Simulation summary

compound; space group; case; method; remark; result; experimental value
In5Ga2P3As4; Cm; neutral In-site vacancy (VIn) (site 2 of 5), 42-site supercell; AM05; doubtful: the moment doesn't fit the electron count, so bands are partly filled on this k-mesh; "total magnetic moment per cell 0.561 Bohr magnetons; maximum atom-resolved spin moment 0.198 Bohr magnetons"; -
MgYAl; P-62m; (10-10)-oriented surface, 6.3 Å thick film; r2SCAN meta-GGA; -; E_vac − EF 2.96 eV; -
ZrTiAg; I4mm; (110)-oriented surface, 8.7 Å thick film; r2SCAN meta-GGA; -; "⟨dNN⟩ 2.783 Å; geometric slab thickness excluding atomic radii 6.678 Å; shortest interatomic distance d_min 2.707 Å"; -
TiIrGe; P-6m2; neutral C interstitial, 36-atom cell, from the pure elements; r2SCAN meta-GGA; -; energy of formation 1.70 eV; -
Cd3HgSSe3; Amm2; -; DFT (PBEsol); -; formation enthalpy -0.48 eV/atom; -
Ga7P3As3Sb; Cm; neutral P-site vacancy (VP) (site 2 of 3), 42-site supercell; r2SCAN meta-GGA; -; "mean radial shift ⟨Δr⟩ of the defect's first neighbours (negative if inward) -0.176 Å; maximum displacement of a host atom from its unrelaxed position 0.739 Å"; -
ordered GaP0.375As0.25Sb0.375; P3m1; -; HSE06 hybrid DFT; -; computed gap between the highest occupied and lowest unoccupied levels 0.022 eV; -
ScGe2; Cmcm; (001) surface, 9.4 Å film; r²SCAN+SOC; -; computed electronic band gap 0.00 eV; bulk ScGe2 (Cmcm): band gap = 0 eV (a metal, no gap)
Ti2Cr2AlC3 MAX phase; -; -; PBEsol+DMFT; -; "largest screened d-shell local moment in the paramagnetic phase 0.824 Bohr magnetons; instantaneous d-shell moment (maximum over sites) 2.094 Bohr magnetons"; -
Mg2ZnO3; P4_2/mmc; Li replacing Zn (LiZn), 1/4 substitution; r2SCAN meta-GGA; -; "a 5.551 Å; lattice parameter c 5.578 Å; mean distance between the dopant and its 4 nearest neighbours 2.010 Å; relative variation of the volume per atom -0.899 %"; -
RbCuO2; C2/c; (100) surface, 12.7 Å film; r2SCAN meta-GGA; -; surface energy γ 0.50 J/m²; -
Hf3Ni2Ge4; C2/m; -; PET-OMat-S (machine-learned potential); -; volume 16.4 Å³/atom; -
La2Cu3Pd3Ni4; Cmmm; -; MACE-MPA-0 (machine-learned potential); -; volume 16.3 Å³/atom; -
Ti3Zn2N; P4132; neutral H interstitial, 24-atom cell, from the pure elements; MS0; doubtful: it includes the strain energy of another functional's geometry; energy of formation -0.35 eV; -
CrSeI; P2_1/m; -; DFT-LDA; -; maximum atom-resolved spin moment 3.400 Bohr magnetons; -
CdHgO2; R-3m; (11-20) surface, 3.5 Å film; DFT (PBEsol); -; electron affinity 4.41 eV; -